compound, symmetry, case, method, calculated VBM–CBM gap [eV], experiment
orthorhombic ordered RbTa0.5Nb0.5O3, "Imm2, #44", on the lattice of K2TaNbO6, HSE06, 3.49, -
Co7In, Fm-3m, -, PBEsol+DMFT, 0.00, -
orthorhombic ScAl2BP4, "Imm2, #44", on the lattice of GaAl2BP4, LDA, 0.00, -
monoclinic Ba2GeSe2S2, "P21/m, #11", on the lattice of Ba2SiSe2S2, HSE06, 2.73, -
triclinic C6H7FO3, "P1, #1", at 4 GPa, DD-r²SCANH, 9.03, -
monoclinic MgSiAsP, "Cc, #9", P1 order with 67% unlike pairs, evGW@r²SCAN, 1.91, -
tetragonal ordered PbMgS0.5Se1.5, "P4mm, #99", -, HSE06, 1.48, -
trigonal ordered Ga0.75Al0.25P0.25As0.75, "P3m1, #156", +2% biaxial strain in the (10-10) plane, B3PW91, 1.81, -
tetragonal Zr3GeO8, "I-42m, #121", +1.6% uniaxial strain along [001], PBE0, 6.59, -
orthorhombic scandium orthotantalate (ScTaO4), "P21212, #18", -, r2SCAN, 3.72, -
Sc2Pt11AuIn2, I4/mmm, -, r2SCAN, 0.00, -
Cu4As6N12O, I-43m, -, HSE06, 0.00, -
monoclinic Fe2PdNi6, "C2/m, #12", -, HSE06, 0.00, -
Nb2AlN, P63/mmc, "+2.4% biaxial strain in the (10-10) plane, other dimensions held", HSE06, 0.00, -
triclinic AlTe2, "P-1, #2", -, rev-vdW-DF2, 0.30, -
orthorhombic AtIBr2, "Cmc21, #36", -, SOGGA11-X, 2.92, -
4BS (Pb5SO8), -, -1% biaxial strain in the (001) plane, GW (G0W0@PBE), 3.09, -
monoclinic HgClI, "P21/m, #11", on the lattice of CdClI, HSE06, 2.27, -
trigonal Cs2YScS4, "P-3m1, #164", -, HSE06, 2.91, -
KCu3S2, R-3m, -, HSE06, 1.17, "KCu3S2 (C2/m): band gap = 1.46 eV (powder, UV-vis absorption)"
Y3ScO6, R-3, at 8 GPa, HSE06, 6.47, -
tetragonal TlPb2F5, "I4/mmm, #139", on the lattice of CsPb2F5, vdW-DF3-opt2, 3.58, -
Mg7S2Se2Te3, R3m, -0.75% biaxial strain in the (11-20) plane, HSE06, 2.35, -
rhombohedral LiAuBr2, "R-3m, #166", -, r²SCAN+D3(BJ), 3.06, -